When Ni2AgS4 (nickel silver sulfide) (P2/m) is calculated with DFT-HSE06, the theoretical band gap is 0.0 eV.
When Na2PdCl6 (R-3) is calculated with HSE06+D3(BJ), the formation energy is -1.2 eV per atom.
When MnNi5Ga4 intermetallic (P4/mmm) (20 GPa) is calculated with LAK, the theoretical band gap is 0.0 eV.
We ran DFT-r2SCAN on TaNb3Pt4Si4 (tantalum niobium platinum silicide) (Pm) and found that its volume is 15 Å³ per atom.
When CeCoAs2 (cerium cobalt arsenide) (P4/nmm) is calculated with DFT-PBEsol, the density is 7.989 g/cm³, the mean distance to the nearest neighbour is 2.604 Å, the lattice constant a is 3.902 Å, the lattice constant c is 9.528 Å and the mean distance from the Co site to its 8 nearest neighbours is 2.548 Å.
When BaMg2La intermetallic (Fm-3m) is calculated with DFT-PBEsol, the density is 3.974 g/cm³, the mean distance to the nearest neighbour is 3.532 Å, the lattice constant a is 8.158 Å and the mean distance from the Ba site to its 8 nearest neighbours is 3.532 Å.
When rocksalt indium phosphide (Fm-3m) is calculated with DFT (LDA), the density of states within about 0.2 eV of the Fermi level is 0.522 states/eV per atom and the mean Fermi velocity is 7.729 10⁵ m/s.
We ran optB86b-vdW on IrCo4Ag (P3m1) and found that its density of states within about 0.2 eV of the Fermi level is 0.854 states/eV per atom, its spin polarisation near the Fermi level is -32.86 % and its largest spin moment on one atom is 1.682 μB.
When TaNbP2 (tantalum niobium phosphide) (Pc) is calculated with DFT-r2SCAN, the lattice constant a is 4.712 Å, the lattice constant b is 4.713 Å, the lattice constant c is 6.174 Å, the density is 8.800 g/cm³, the mean distance to the nearest neighbour is 2.530 Å and the β of the conventional cell is 112.4 °.
We ran MS-B86bl on Pd3Sn4 intermetallic (C2/m) (remark: doubtful: it includes the strain energy of another functional's geometry) and found that its formation energy is -0.5 eV per atom.
We ran DFT-HSE06 on Sr3SiO (Pnma) (+2.4% (001) biaxial strain) and found that its theoretical band gap is 0.9 eV. In experiments on Sr3SiO (Pnma), the optical gap is 0.84 eV (from a Tauc plot for a direct gap, at room temperature, by diffuse reflectance, on a pressed powder).
When In3BN2P2 (P3m1) (-3.6% (0001) biaxial strain) is calculated with DFT-PBEsol, the volume is 16 Å³ per atom.
When LiAgWO4 (lithium silver tungsten oxide) (I-4) is calculated with MACE-MPA-0 (machine-learned potential), the lowest optical phonon at the zone centre (negative if imaginary) is 47.22 cm⁻¹.
We ran HSE06+D3(BJ) on C6H4S4 (P-1) (0.5 GPa) and found that its volume is 13 Å³ per atom. In experiments on C6H4S4 (P-1) at ambient pressure, the volume is 14.46 Å³/atom (100 K, diffraction).
When Al3PAs2 (P-3m1) is calculated with PET-OMat-S (machine-learned potential), the elastic constant C44 is 53.58 GPa, the Poisson's ratio (Hill average) is 0.282, the longitudinal speed of sound in a polycrystal is 6.071 km/s, the transverse speed of sound in a polycrystal is 3.347 km/s and the elastic Debye temperature is 425.1 K.
We ran PET-OMAD-S (machine-learned potential) on BeNa2GeAs2 (P3m1) and found that its lowest optical phonon at the zone centre (negative if imaginary) is 37.13 cm⁻¹.